Within an independent-particle absorption spectrum (r2SCAN+D4, shifted to HSE06's gap), Br₄Nb (C2/m) is found to have an independent-particle electronic dielectric constant of 5.71, a polarization anisotropy of the absorption onset of 0.24 eV and a computed absorption onset relative to the band gap of 0.54 eV.
distorted infinite-layer CaFeO₂ was studied in DFT-r2SCAN, where its magnetic moment per atom equals 0.00 Bohr magnetons per atom.
Within DFT-r2SCAN, H₆Li₂Pt (Fm3̄m) is found to have a crystal density of 4.77 g/cm³, an energy relative to the most stable decomposition products of -52 meV atom⁻¹ and a cohesive energy per atom of 2.96 eV per atom.
CaCu2Si2 (I4/mmm) was studied in DFT-r2SCAN, where its transport spin polarisation Pt (negative for minority spin) equals 0.0 %.
half-Heusler ScAuSn (F-43m) was studied in DFT-r2SCAN, where its electron effective mass m* equals 0.54 m₀.
Within DFT-r2SCAN, witherite (BaCO3) (Pnma) is found to have a volume of 15.3 A^3/atom. In experiments on BaCO3 (Pnma), the volume is 15.22 Å³/atom (diffraction).
Within DFT-r2SCAN, Be₃Rh (Pm3̄n) is found to have a formation enthalpy of -0.24 eV per atom.
AsI₂In₃Se₂ (Imm2) was studied in r2SCAN+rVV10, where its volume equals 33.3 A^3/atom.
Within DFT-r2SCAN, AlPt₇ (Fm3̄m) is found to have a formation enthalpy of -0.35 eV per atom.
CsS₃Ta (P6₃mc) was studied in DFT-HSE06, where its computed smallest direct band-gap energy Eg,dir equals 1.06 eV.
Within DFT-r2SCAN, LiTiPtIn (F-43m) is found to have a magnetic moment per atom of 0.00 Bohr magnetons per atom.
Within DFT-r2SCAN, tetragonal LaO₄V (I4₁/amd) is found to have a formation enthalpy of -3.29 eV per atom.
Within DFT-PBEsol, BaBeNiP₂ (I4̄m2) is found to have a volume of 17.3 A^3/atom.
ZnNH (Pca21) was studied in DFT-r2SCAN, where its electron effective mass m* equals 0.21 m₀.
Within DFT-PBEsol, B₄LuTh (P6/mmm) is found to have a volume of 12.0 A^3/atom.
CaCuP (P63/mmc) was studied in a calculation of effective masses (r2SCAN on HSE06's structure, without spin-orbit coupling), where its average hole effective mass (r2SCAN) equals 0.22 m₀, its conduction-band density of states effective mass equals 2.79 m₀, its minimum directional electron effective mass equals 0.80 m₀, its effective electron mass mn* in the direction of largest mass equals 0.81 m₀, its CB to CB+1 separation ΔE at the CBM k-point equals 0.26 eV and its hole DOS mass equals 0.43 m₀. In the lab, CaCuP (P63/mmc) shows a hole mass of 0.44 m_e (film).
Li4CdP2 (Pmm2) was studied in derived from G0W0@r2SCAN (with r2SCAN's spin-orbit coupling added), where its computed G0W0+SOC band-gap mismatch relative to a target of 2.3 eV equals 0.09 eV.
Within DFT-r2SCAN, Ti3NiH4 (P4/mmm) is found to have a magnetic moment per atom of 0.13 Bohr magnetons per atom.
Within r2SCAN+rVV10, BNa₂P₂Rb (I4/mmm) is found to have a crystal density of 2.17 g/cm³, an energy relative to the most stable decomposition products of 12 meV atom⁻¹ and a cohesive energy per atom of 3.24 eV per atom.
rock-salt AgI was studied in r2SCAN, of the electrons alone, where its refractive index equals 2.541 and its birefringence equals 0.000. Experiment gives AgI (P63mc) a refractive index of 2.22 (printed as n_e). Experiment gives AgI (iodyrite, P63mc) a size of the birefringence of 0.01 (single crystal, at 589 nm).
Within r2SCAN+rVV10, Li3PS4 (I-43m) is found to have an electron effective mass m* of 0.63 m₀.
AsCs₈F₂₁Hf₄ (C2/m) was studied in DFT-r2SCAN, where its magnetic moment per atom equals 0.00 Bohr magnetons per atom.
Cl₆Cu₃Ho (R3) was studied in DFT-HSE06 (remark: 4f levels left out), where its computed VBM–CBM gap equals 4.39 eV.
Within DFT-r2SCAN, Ir₆LiMo (P4/mmm) is found to have a formation enthalpy of -0.24 eV per atom.
FeO₃Rh (R3̄) was studied in r2SCAN+U, where its formation enthalpy equals -1.30 eV per atom.
AgAlCl₄ (I4̄) was studied in r2SCAN+rVV10, where its magnetic moment per atom equals 0.00 Bohr magnetons per atom.
Within DFT-r2SCAN, PaSi₂Tc₂ (I4/mmm) is found to have a crystal density of 9.49 g/cm³, an energy relative to the most stable decomposition products of 94 meV atom⁻¹, a cohesive energy per atom of 6.26 eV per atom and an electronic density of states at the Fermi level N(EF) of 1.16 per eV per atom.
HfS₃ (P2₁/m) was studied in r2SCAN+rVV10, where its crystal density equals 5.58 g/cm³, its energy relative to the most stable decomposition products equals -39 meV atom⁻¹ and its cohesive energy per atom equals 5.37 eV per atom. Experiment gives it a density of 5.7 g/cm³.
Within r2SCAN+U, Ca₂CoO₆Ta (R3̄) is found to have a crystal density of 6.24 g/cm³ and an energy relative to the most stable decomposition products of 32 meV atom⁻¹.
RbPd2Se3 (P-3m1) was studied in DFT-HSE06, where its computed smallest direct band-gap energy Eg,dir equals 1.38 eV.
Within r2SCAN+rVV10, Cd₂Se₄Sn (I4̄) is found to have an electron effective mass m* of 0.15 m₀.
Within r2SCAN+rVV10, Cr₂O₈RbSrTl (R3m) is found to have a formation enthalpy of -2.21 eV per atom.